## chalcopyrite-type GeP₂Zn
DFT-LDA results
volume: 19.5 Å^3/atom
expt.: volume 20.05 Å³/atom (diffraction)

## MoS₂Te₂W (space group P3m1, No. 156), Bi_Te defect (next to 3 Mo), 1 in 8
r2SCAN+rVV10 results
remark: doubtful: it includes the strain energy of another functional's geometry
substitutional energy: 1.28 eV